Calculations on K$_{2}$SiCl$_{6}$ [Fm$\bar{3}$m, cubic] with N12 yield a lowest optical phonon at the zone centre (negative if imaginary) of -63.17 cm⁻¹, a mean electronic relative permittivity of 2.642, a long-wavelength refractive index (mean over directions) of 1.625 and a birefringence (extraordinary less ordinary index) of 0.000.
With DFT (LDA), we obtain for NaInBr$_{4}$ (sodium indium bromide) [I$\bar{4}$, tetragonal] an electron effective mass of 0.50 m_e.
With PET-OMat-S (machine-learned potential), we obtain for Ag$_{2}$CdZrTe$_{4}$ (silver cadmium zirconium telluride) [I$\bar{4}$2m, tetragonal] (remark: without LO-TO splitting) a highest zone-center phonon of 211 cm-1.
With DFT-r2SCAN, we obtain for intermetallic La$_{8}$AgAuAl$_{2}$ [I4/mmm, tetragonal] (+3% shear, axes [100] and [001]) (remark: without LO-TO splitting) a highest zone-center phonon of 220 cm-1.
With DFT-PBEsol, we obtain for intermetallic W$_{2}$IrPt [P4/mmm, tetragonal] a volume of 14.9 Å³/atom.
With mTASK, we obtain for thortveitite (scandium disilicate) [C2/m, monoclinic] (+1% strain along [001], no Poisson relaxation) a calculated band gap of 6.14 eV.
Calculations on ordered In$_{0.2}$Al$_{0.8}$P$_{0.8}$As$_{0.2}$ [R3m, rhombohedral] with GFN1-xTB (tight binding) yield a volume of 22.4 Å³/atom.
With DFT-HSE06, we obtain for intermetallic Rh$_{2}$Al$_{3}$ [P$\bar{3}$m1, trigonal] a lowest optical phonon at the zone centre (negative if imaginary) of 169.7 cm⁻¹.
Calculations on PtSe$_{6}$Br$_{2}$ [P$\bar{1}$, triclinic] with r2SCAN+rVV10 yield a density of 5.660 g/cm³, a mean distance to the nearest neighbour of 2.379 Å, a lattice constant a of 4.471 Å, a lattice constant b of 7.558 Å, a lattice constant c of 8.026 Å and a mean distance from the Pt site to its 4 nearest neighbours of 2.424 Å.
Calculations on gallium(II) sulfide [P6$_{3}$/mmc, hexagonal] with RPA@r2SCAN yield an energy relative to the R3m structure of 421.7 meV/atom.
With r2SCANh, we obtain for SnSi3O8 [P2/m] a calculated band gap of 4.89 eV.
With DFT-PBEsol, we obtain for Mg$_{2}$Cd$_{3}$ZnTe$_{6}$ (magnesium cadmium zinc telluride) [P$\bar{4}$m2, tetragonal] (remark: doubtful) a mean electronic relative permittivity of 7.596, a mean lattice thermal conductivity at 300 K of 4.249 W/(m K), a lattice thermal conductivity across the c axis at 300 K of 4.614 W/(m K), a lattice thermal conductivity along the c axis at 300 K of 3.520 W/(m K), a mean lattice thermal conductivity at 300 K with a single isotope of each element of 4.322 W/(m K) and a long-wavelength refractive index (mean over directions) of 2.756.
With MACE-MPA-0 (machine-learned potential), we obtain for intermetallic RuPt$_{2}$ [Cmcm, orthorhombic] a volume of 15.0 Å³/atom.
With DFT-r2SCAN, we obtain for ZrNi$_{2}$Ge (zirconium nickel germanide) [P6$_{3}$/mmc, hexagonal] a lattice constant a of 4.030 Å, a lattice constant c of 8.100 Å, a density of 8.200 g/cm³ and a mean distance to the nearest neighbour of 2.490 Å.
With optB86b-vdW, we obtain for TiRh3In2 [P4/mmm] a density of states within about 0.2 eV of the Fermi level of 0.510 states/eV per atom.
With revTPSS, we obtain for YAuAgIn [F-43m] a density of states within about 0.2 eV of the Fermi level of 0.355 states/eV per atom and a mean Fermi velocity of 7.480 10⁵ m/s.
With DFT-r2SCAN, we obtain for Ra$_{2}$AsI [R$\bar{3}$m, rhombohedral] a volume of 46.2 Å³/atom.
With DFT-HSE06, we obtain for Nb2VMo [Fm-3m] a lowest optical phonon at the zone centre (negative if imaginary) of 206.3 cm⁻¹.
Calculations on Nb$_{3}$Se$_{2}$Te$_{4}$ [P3m1, trigonal] with r2SCAN+rVV10 (remark: without LO-TO splitting) yield a highest zone-center phonon of 273 cm-1.
Calculations on ordered Ge$_{0.5}$Sn$_{0.5}$SSe [Cm, monoclinic] with r2SCAN+D3(BJ) yield a mean distance from the Ge site to its 6 nearest neighbours of 2.512 Å.
With DFT-r2SCAN, we obtain for Y5Co4Cu [P4/mmm] (on the lattice of Sc5Co4Cu) (remark: doubtful) a density of states within about 0.2 eV of the Fermi level of 0.518 states/eV per atom.
With DFT (LDA), we obtain for NaO2Cl [C2/c] (+1% uniaxial strain along [001], other dimensions held) a calculated smallest direct gap of 2.158 eV.
With DFT-PBEsol, we obtain for ordered Sc$_{2}$Hf$_{0.5}$Ti$_{0.5}$In$_{3}$ [I4/mmm, tetragonal] ((001) biaxial strain, ε = +1.5%) a volume of 21.1 Å³/atom.
With DFT-PBEsol, we obtain for D019 WCo$_{3}$ [P6$_{3}$/mmc, hexagonal] (under uniaxial strain of -1% in the [0001] direction) a density of states within about 0.2 eV of the Fermi level of 0.779 states/eV per atom, a spin polarisation near the Fermi level of -1.82 %, a largest spin moment on one atom of 0.279 μB, an energy relative to the unstrained cell of 1.896 meV/atom and a uniaxial stress, positive in tension of -5.043 GPa.
With SOGGA11, we obtain for Ga4P3Bi [P-43m] a calculated band gap of 0.00 eV.
Calculations on ThCr2Si2-type LaCo$_{2}$Si$_{2}$ [I4/mmm, tetragonal] with DFT-HSE06 yield a volume of 15.7 Å³/atom. In the lab, LaCo2Si2 (I4/mmm) shows a volume of 16.27 Å³/atom (diffraction).
Calculations on TaSi2C3 [P3m1] with N12 yield a bulk modulus of 225 GPa.
With PET-MAD-S 1.6 (machine-learned potential), we obtain for intermetallic Sc$_{2}$HfCu$_{2}$ [P$\bar{3}$m1, trigonal] a bulk modulus of 84 GPa.
Calculations on Nb2CuAl [I4/mmm] with DFT-PBEsol yield a lowest optical phonon at the zone centre (negative if imaginary) of 155.0 cm⁻¹.
Calculations on TaSi [Cmcm] with DFT-r2SCAN (remark: without LO-TO splitting) yield a highest zone-center phonon of 468 cm-1.
With DD-RSH-CAM, we obtain for Ba$_{2}$PtSe (barium platinum selenide) [R$\bar{3}$m, rhombohedral] a calculated band gap of 2.22 eV.
Calculations on strontium disulfide [Immm, orthorhombic] with GLLB-SC yield a calculated band gap of 1.78 eV. Experimentally, SrS2 (C2/c) has a band gap of 2.47 eV (nanostructure, diffuse reflectance).